At the r²SCAN+U level, scheelite calcium wolframate shows a lattice thermal conductivity along the a axis at room temperature from the Boltzmann transport equation with r2SCAN+U of 2.88 W/mK, a lattice thermal conductivity along the b axis at room temperature (BTE, r2SCAN+U) of 2.88 W/mK, a c-axis lattice thermal conductivity at room temperature from the Boltzmann transport equation with r2SCAN+U of 2.56 W/mK, a maximum directional κ_L at room temperature from the r2SCAN+U phonon Boltzmann transport equation of 2.88 W/mK, a phonon mean free path at 50% cumulative lattice thermal conductivity at room temperature (BTE, r2SCAN+U) of 10.4 nm and an orientation-averaged κ_ph at room temperature with all elements monoisotopic (Boltzmann transport, r2SCAN with a Hubbard U correction) of 2.78 W/mK. Experimentally, CaWO4 (I41/a) has a thermal conductivity of 4.6 W/(m K) (single crystal). At the r²SCAN level, the (111) surface of Cu8As (I4/mmm) shows a workfunction of 4.56 eV. According to r²SCAN, the (010) surface of CsGeB3O7 (Pna21) has a surface energy of 0.47 J/m². At the HSE06 level, MgCd4S5 (I-4) shows a computed E_g^dir of 2.59 eV. According to HSE06, Pt2AlO6 (P42/mnm) has a computed energy gap of 0.00 eV. At the HSE06 level, AcCuOS (P4/nmm, No. 129) shows a computed energy gap of 2.82 eV. At the r²SCAN, static, by perturbation theory level, Au2O(SeO3)2 (Pba2) shows a maximum static SHG coefficient for parallel polarizations of 4.65 pm/V and a static Kurtz–Perry effective NLO coefficient d_KP of 3.70 pm/V. At the Meep, on r²SCAN+rVV10 level, Ge2Te3 (P-31m, No. 162) shows a polarization extinction ratio (PER) of the wire grid at 365 nm of 47.7 dB and a transmission of the wire grid at 365 nm of 60 %. At the r²SCAN level, MgHgZn2Se4 (I-42m, No. 121) shows a D_calc of 5.55 g cm⁻³, an E_compound − E_competing phases of 20 meV per atom and an E_coh per atom of 2.74 eV per atom. At the Meep, on r²SCAN level, Sr2Pd2Ge (Fdd2) shows a polarization extinction ratio (PER) of the wire grid at 248 nm of 17.8 dB and a transmission of the wire grid at 248 nm of 41 %. According to G₀W₀@r²SCAN, CuV2O6 (copper(II) metavanadate) (P-1, No. 2) (start: r²SCAN) has a G0W0 quasiparticle band gap (r2SCAN starting point) of 2.61 eV, a minimum direct quasiparticle gap within a single spin channel (G_0W_0, r²SCAN starting point) of 2.99 eV, a CBM exchange splitting ΔE_ex (G₀W₀/r²SCAN) of 0.92 eV and an exchange splitting of the valence band maximum from G₀W₀ on top of r²SCAN of 0.31 eV. According to r²SCAN, Ba3SrZn2W2O12 (R3m, No. 160) has a G-modulus of 64 GPa and an elastic modulus (E) of 168 GPa. At the r²SCAN level, Nd2RuC4(010) surface (Ibam, No. 72) shows a workfunction of 2.09 eV. At the isotropic Eliashberg theory in r²SCAN level, V4SiC2 (Cmcm, No. 63) shows a superconducting critical temperature T_c from the isotropic Eliashberg equations of 0.3 K. At the r²SCAN+D4 level, Hg3Br2 (Fdd2) shows a magnetization M of 0.00 μ_B/atom. At the Boltzmann equation in r²SCAN level, CdSb-type zinc monoarsenide shows a fraction of the phonon thermal conductivity carried by interband tunneling at room temperature (r2SCAN BTE) of 6.23 %, a maximum-to-minimum directional phonon thermal conductivity ratio at room temperature from the r²SCAN functional of 1.24, a lowest directional κ_L at room temperature (r2SCAN) of 2.87 W/mK, a r2SCAN average phonon linewidth-to-frequency ratio at room temperature of 3.9 % and a κ_l,avg (300 K, phonon BTE, r2SCAN) of 3.30 W/mK. As measured, ZnAs (Pbca) has a thermal conductivity of 2 W/(m K) (295 K, total conductivity measured at 2-400 K).